- body-centered tetragonal ZnO, at p = 3 GPa: SevenNet-l3i5 (machine-learned potential) (remark: without LO-TO splitting) highest optical phonon frequency at Γ 557 cm^-1; vs experiment: ZnO (P63mc) at ambient pressure: highest zone-centre phonon 551.7 cm⁻¹ (single crystal, 10 K, inelastic neutron scattering)
- Al4Se3S in P3m1, -1.5% biaxial strain in the (0001) plane: PBE+D3(BJ) harmonic average of the effective mass of holes over crystal directions 0.474 m₀, total energy per atom referenced to zero strain 4.187 meV atom⁻¹, mean in-plane stress σ∥ (positive = tensile) -1.885 GPa
- phenacite-type Ge3N4, under biaxial strain of +2% in the (0001) plane: DFT (PBEsol) softest optical mode frequency at q = 0 (negative if unstable) 105.6 cm^-1, average high-frequency dielectric constant 5.350
- KAlHf2S5O in Amm2: DFT (PBE) average volume per atom 22.9 Å³ per atom
- Pb3SnSe4 in P4/mmm: MACE-MPA-0 (machine-learned potential) average volume per atom 29.6 Å³ per atom
- Cs4RhCuC4 in P-3m1: PET-OMat-S (machine-learned potential) average volume per atom 29.3 Å³ per atom
- HfTe2 in P-3m1: PBE+D3(BJ) average volume per atom 28.7 Å³ per atom
- VMoSe3S in P3m1: DFT (PBEsol) (remark: doubtful: it includes the strain energy of another functional's geometry) E_f -0.76 eV atom⁻¹
- K2Br3 in R-3c, at 2 GPa: DFT (r2SCAN) average volume per atom 31.4 Å³ per atom
- In2As3Al3N8 in Pm: DFT (PBEsol) (remark: doubtful: it includes the strain energy of another functional's geometry) E_f -0.38 eV atom⁻¹
- Ba2TaTiO6 in Fm-3m: MACE-MPA-0 (machine-learned potential) average volume per atom 13.8 Å³ per atom
- TaMoS2Te2 in P3m1, at p = 2 GPa: rev-vdW-DF2 average volume per atom 21.2 Å³ per atom
- OsPt2Ni in P4/mmm: DFT (PBEsol) basal-plane ρλ 4.861 10⁻¹⁶ Ω m², ρλ figure of merit for c-axis transport 5.401 10⁻¹⁶ Ω m², Voigt-Reuss-Hill Poisson ratio ν_VRH 0.310, longitudinal sound velocity vl (polycrystalline) 5.023 km s⁻¹, speed of sound (shear waves, polycrystal) 2.635 km s⁻¹, ΘD (elastic) 367.1 K
- ScTlS2 in P63/mmc, under biaxial strain of +2% in the (10-10) plane: DFT (r2SCAN) (remark: without LO-TO splitting) highest optical phonon frequency at Γ 364 cm^-1
- KBiSn2O6 in Pmm2: DFT (PBE) average volume per atom 14.1 Å³ per atom
- Ge3Zr2TiO9 in Amm2: DFT (PBE) (remark: doubtful) electron band mass 0.64 m₀
- Ge2ZnO3 in C2/m: WC harmonic average of the effective mass of holes over crystal directions 1.230 m₀
- ordered Mg0.5Cd0.5Ge0.5Si0.5O3 in R3, +3% (0001) biaxial strain, out-of-plane dimension fixed: mBJ harmonic average of the effective mass of holes over crystal directions 2.610 m₀
- TiRu2Al in P4/mmm: DFT (PBE) average volume per atom 14.1 Å³ per atom
- YAlN2 in P3m1: HSE06@PBE computed energy gap 2.78 eV
- GeHfO4 in P63mc: DFT (r2SCAN) theoretical density 3.464 g cm⁻³, average nearest-neighbor distance 1.765 Å, unit-cell parameter a 5.981 Å, cell parameter along the c axis 9.750 Å, mean distance between the hafnium site and the 4 closest atoms 1.928 Å
- MgCuZn in Imma, +3% uniaxial strain along [100]: SevenNet-0 (machine-learned potential) total energy per atom referenced to zero strain 2.095 meV atom⁻¹, tension-positive uniaxial stress 1.429 GPa
- ordered Si0.5Sn0.5 in Fm-3m: DFT (PBE) theoretical density 5.398 g cm⁻³, average nearest-neighbor distance 2.826 Å, unit-cell parameter a 5.653 Å, minimum Sn–neighbor distance d_min 2.826 Å
- InGaO3 in R3: HSE06@PBE computed energy gap 3.36 eV; vs experiment: InGaO3 (β-Ga2O3 type, C2/m): band gap 3.3 eV (approximate)
- Ni2NBr in P3m1: DFT (PBEsol) electronic density of states near the Fermi level (within about 0.2 eV) 0.979 states/eV per atom
- Co3NiSi8 in R-3m, under biaxial strain of -1% in the (10-10) plane: DFT (PBE) computed energy gap 0.00 eV
- ordered Sn0.25Si0.75O2 in Cmmm, under biaxial strain of -1% in the (001) plane: rigid-ion Morse (force field) average volume per atom 9.1 Å³ per atom
- SiO2 in I4/mmm: DFT (PBEsol) average volume per atom 17.5 Å³ per atom; vs experiment: SiO2 (P3221): volume 12.56 Å³/atom (diffraction)
- Ge2NPO in Cc, under biaxial strain of +1.2% in the (001) plane: DFT (PBEsol) longest P–neighbour distance in the first coordination sphere 2.311 Å, strain perpendicular to the (001) plane -0.190 %
- SrPbF4 in P4/nmm: PET-MAD-S 1.6+D3(BJ) (machine-learned potential) softest optical mode frequency at q = 0 (negative if unstable) -36.37 cm^-1
- MgZnTe2 in P-4m2, +1% biaxial strain in the (001) plane: DFT (PBE) computed energy gap 1.44 eV
- PtAlPb in Imma: PET-OMat-S (machine-learned potential) arithmetic mean of the Voigt and Reuss shear moduli 19.91 GPa, VRH-averaged elastic modulus E 55.62 GPa, Voigt-Reuss-Hill Poisson ratio ν_VRH 0.397, longitudinal sound velocity vl (polycrystalline) 3.134 km s⁻¹, speed of sound (shear waves, polycrystal) 1.296 km s⁻¹, ΘD (elastic) 160.7 K